Computed values

When Ti₂Pd₂GaSb in Ama2, no. 40 (P = 2.5 GPa) is calculated with MACE-MPA-0 (machine-learned potential), the atomic volume is 18.3 Å^3/atom. When MgSn₂Se₃ in C2/m, no. 12 (ordered variant in C2/m) is calculated with HSE06 hybrid DFT, the atomic volume is 25.2 Å^3/atom. When chalcopyrite cadmium germanium diarsenide is calculated with DFT (PBEsol), the atomic volume is 25.1 Å^3/atom. When CaPb2S3 in P-3m1 is calculated with r²SCAN+SOC, the atomic volume is 25.5 Å^3/atom. When Ta₆V₂Pt in Immm, no. 71 is calculated with DFT (PBEsol), the atomic volume is 16.3 Å^3/atom. We ran BEEF-vdW on CrMn₂I₆ in C2/m, no. 12 (under biaxial strain of +1% in the (001) plane) and found that its atomic volume is 37.7 Å^3/atom. When WSSe in Pm, no. 6 is calculated with GFN1-xTB (tight binding) (remark: doubtful: it relaxed to a cell whose proportions differ from the given one's by over 8%), the atomic volume is 17.9 Å^3/atom. When arsenic(II) sulfide in P6₃/mmc, no. 194 is calculated with r²SCAN+D3(BJ), the atomic volume is 18.3 Å^3/atom. In the lab, AsS (P21/c) shows a volume of 24.92 Å³/atom (293 K, diffraction). We ran DFT (PBEsol) on Zr₄InBi in Cmmm, no. 65 and found that its atomic volume is 22.3 Å^3/atom. We ran r2SCAN meta-GGA on Cd2SnSiAs4 in Fmm2 and found that its atomic volume is 26.1 Å^3/atom. When LaScAl₂O₆ in Imm2, no. 44 (under biaxial strain of +1.6% in the (001) plane) is calculated with MACE-MPA-0 (machine-learned potential), the atomic volume is 10.8 Å^3/atom. We ran SevenNet-l3i5 (machine-learned potential) on W2Co3Ag3 in Amm2 (at 7.5 GPa) and found that its atomic volume is 14.3 Å^3/atom.